{"formula": "ordered Ga0.2Al0.8Sb", "sg": "No. 160", "xc": "GGA-PBEsol", "lattice constant a [Å]": 4.357, "c [Å]": 53.27}
{"formula": "InGa2PAs2", "sg": "No. 8", "xc": "r²SCAN", "lattice constant a [Å]": 7.047, "b-axis lattice constant [Å]": 12.14, "c [Å]": 4.058, "mass per unit volume [g/cm3]": 5.088, "mean nearest-neighbor separation [Å]": 2.424, "mean nearest-neighbour (NN) distance of arsenic for a coordination number of 4 [Å]": 2.507}
{"formula": "IrCoAl2", "sg": "No. 123", "case": "Au on the Co site (Au_{Co}), doped with 12.5% gold", "xc": "GGA-PBEsol", "lattice constant a [Å]": 2.949, "c [Å]": 5.812, "average distance from the dopant site to its 8 nearest neighbors [Å]": 2.583, "relative variation of the volume per atom [%]": 2.199}
{"formula": "LiBC", "sg": "No. 194", "xc": "GGA-PBE", "lattice constant a [Å]": 2.751, "experiment": "a = 2.75, c = 7.054 Å (Rietveld refinement of powder diffraction)"}
{"formula": "SnBiSbTe4", "case": "atomically thin sheet", "xc": "GGA-PBEsol", "lattice constant a [Å]": 4.321, "thickness d from the bottommost to the topmost atom [Å]": 11.08}
{"formula": "Sn3Se4S2", "sg": "No. 2", "xc": "r2SCAN+D3(BJ)", "lattice constant a [Å]": 6.528, "b-axis lattice constant [Å]": 6.528, "c [Å]": 7.202, "mass per unit volume [g/cm3]": 5.380, "mean nearest-neighbor separation [Å]": 2.632, "mean layer spacing [Å]": 6.157}
{"formula": "Cs2HfF6", "sg": "No. 147", "xc": "GGA-PBEsol", "lattice constant a [Å]": 6.318, "c [Å]": 4.976}
{"formula": "InGaAlSb3", "sg": "No. 156", "case": "at a (0001) biaxial strain of +1%, indices referred to the ordered structure's axes", "xc": "GGA-PBE", "lattice constant a [Å]": 4.548, "c [Å]": 10.96}
{"formula": "ordered TiTe0.25S0.75", "sg": "No. 187", "xc": "GGA-PBE", "lattice constant a [Å]": 3.359, "c [Å]": 13.41}
{"formula": "delta-HfN", "xc": "GGA-PBEsol", "lattice constant a [Å]": 4.502, "experiment": "a = 4.51 Å (NaCl type, powder, 302 K, X-ray diffraction)"}
{"formula": "MgZn3O4", "sg": "I-42m", "xc": "GGA-PBE", "lattice constant a [Å]": 4.621, "c [Å]": 9.237}
{"formula": "ordered Si1.5Ge0.5C", "sg": "No. 119", "xc": "GGA-PBEsol", "lattice constant a [Å]": 3.249, "c [Å]": 14.89}